[DFT-PBEsol] ordered Sn0.75Si0.75Ge0.5C (space group Cm, No. 8): density of states within about 0.4 eV of the Fermi energy = 0.185 states/eV per atom
[rev-vdW-DF2] CuO3Sn2 (space group P4mm, No. 99), [110] axis strained uniaxially by +1.5%: density of states within about 0.4 eV of the Fermi energy = 0.312 states/eV per atom, strain energy = 1.693 meV per atom, tension-positive uniaxial stress = 2.411 GPa
[DFT-r2SCAN] niobium monoboride (NbB) (space group Pnma, No. 62): density of states within about 0.4 eV of the Fermi energy = 0.220 states/eV per atom, modulus of rigidity (Hill average) = 208.6 GPa, aggregate Young's modulus Y (VRH) = 498.6 GPa, isotropic Poisson ratio (VRH) = 0.195, vL (polycrystal) = 8.553 km s⁻¹, transverse sound velocity vt of the polycrystalline aggregate = 5.264 km s⁻¹
[GFN1-xTB (tight binding)] HfS12Se4TaW6 (space group Imm2, No. 44), pressurized to 0.5 GPa: density of states within about 0.4 eV of the Fermi energy = 0.272 states/eV per atom
[DFT-r2SCAN] MnAu9Cu2 (space group P4/mmm): density of states within about 0.4 eV of the Fermi energy = 0.315 states/eV per atom, spin polarization around the Fermi energy = -18.86 %, highest spin magnetic moment among all atomic sites = 4.272 μ_B
[rev-vdW-DF2] Al6Cu5 (space group Immm, No. 71): density of states within about 0.4 eV of the Fermi energy = 0.277 states/eV per atom
[optB88-vdW] Re3S4TaTe4 (space group Pm, No. 6): density of states within about 0.4 eV of the Fermi energy = 0.230 states/eV per atom
[r2SCAN-L] TaNbAu8Ag2 (space group P4/mmm): density of states within about 0.4 eV of the Fermi energy = 0.461 states/eV per atom
[DFT (LDA)] Nb2V9 (space group C2/m, No. 12), pressurized to 12 GPa: density of states within about 0.4 eV of the Fermi energy = 1.520 states/eV per atom
[DFT-r2SCAN] SSbY (space group P4/nmm, No. 129): density of states within about 0.4 eV of the Fermi energy = 0.077 states/eV per atom, maximum zone-centre vibrational frequency of the computational cell = 284.5 cm-1
[DFT-PBEsol] CFe2Ga (space group P-6m2, No. 187), -1% biaxial strain parallel to (10-10): density of states within about 0.4 eV of the Fermi energy = 0.671 states/eV per atom, highest spin magnetic moment among all atomic sites = 1.201 μ_B, strain energy = 1.740 meV per atom, average of the two in-plane principal stresses (tension taken as positive) = -3.005 GPa
[DFT-r2SCAN] CSi8Sn5 (space group R3m, No. 160): density of states within about 0.4 eV of the Fermi energy = 0.143 states/eV per atom
[DFT-PBEsol] AgCdMgSc3 (space group I4/mmm, No. 139), +2% biaxial strain parallel to (110), zero out-of-plane strain: density of states within about 0.4 eV of the Fermi energy = 1.050 states/eV per atom, strain energy = 7.759 meV per atom, average of the two in-plane principal stresses (tension taken as positive) = 2.816 GPa
[r2SCAN+D3(BJ)] Se8SnTi2Zr (space group P2, No. 3): density of states within about 0.4 eV of the Fermi energy = 0.195 states/eV per atom
[DFT-PBEsol] Co4FeMnPt6 (space group Pmm2, No. 25): density of states within about 0.4 eV of the Fermi energy = 1.091 states/eV per atom, spin polarization around the Fermi energy = -39.58 %, highest spin magnetic moment among all atomic sites = 3.397 μ_B
[DFT-HSE06] Sc5GeSeS4 (space group C2/m), +2.4% biaxial strain in the (010) plane: density of states within about 0.4 eV of the Fermi energy = 0.192 states/eV per atom, strain energy = 12.72 meV per atom, average of the two in-plane principal stresses (tension taken as positive) = 3.967 GPa
[DFT-r2SCAN] CrN (space group I4/mmm), -3% uniaxial strain along [100], other dimensions held: density of states within about 0.4 eV of the Fermi energy = 0.121 states/eV per atom, highest spin magnetic moment among all atomic sites = 2.498 μ_B, strain energy = 16.08 meV per atom, tension-positive uniaxial stress = -18.46 GPa [measured: unstrained CrN (orthorhombic antiferromagnetic, Pnma): ordered moment = 2.36 μB (for Cr, neutron diffraction)]
[DFT-r2SCAN] Nb7Co6 (space group R-3m), +1% uniaxial strain along [1-100]: density of states within about 0.4 eV of the Fermi energy = 1.008 states/eV per atom, strain energy = 1.161 meV per atom, tension-positive uniaxial stress = 3.018 GPa
[DFT-r2SCAN] Bi2Hf6Sn (space group P-62c, No. 190): density of states within about 0.4 eV of the Fermi energy = 0.579 states/eV per atom
[DFT-r2SCAN] UMo2 (space group Cmcm): density of states within about 0.4 eV of the Fermi energy = 1.750 states/eV per atom
[DFT-PBEsol] AsBiGa2Sn4 (space group Aem2, No. 39): density of states within about 0.4 eV of the Fermi energy = 0.174 states/eV per atom, energy per atom referenced to the I-4 atomic arrangement = 8.259 meV per atom
[DFT-HSE06] MnPd2Pt9 (space group P4/mmm, No. 123), fixed MnCo2Pt9 cell: density of states within about 0.4 eV of the Fermi energy = 0.590 states/eV per atom, spin polarization around the Fermi energy = -25.19 %, highest spin magnetic moment among all atomic sites = 4.319 μ_B
[DFT-PBEsol] ordered CaPtSi0.75Ge0.25 (space group R3, No. 146): density of states within about 0.4 eV of the Fermi energy = 0.293 states/eV per atom
[DFT-r2SCAN] BCaCo3Cu (space group P6/mmm, No. 191), -0.75% biaxial strain parallel to (0001): density of states within about 0.4 eV of the Fermi energy = 0.742 states/eV per atom, spin polarization around the Fermi energy = -59.27 %, highest spin magnetic moment among all atomic sites = 1.075 μ_B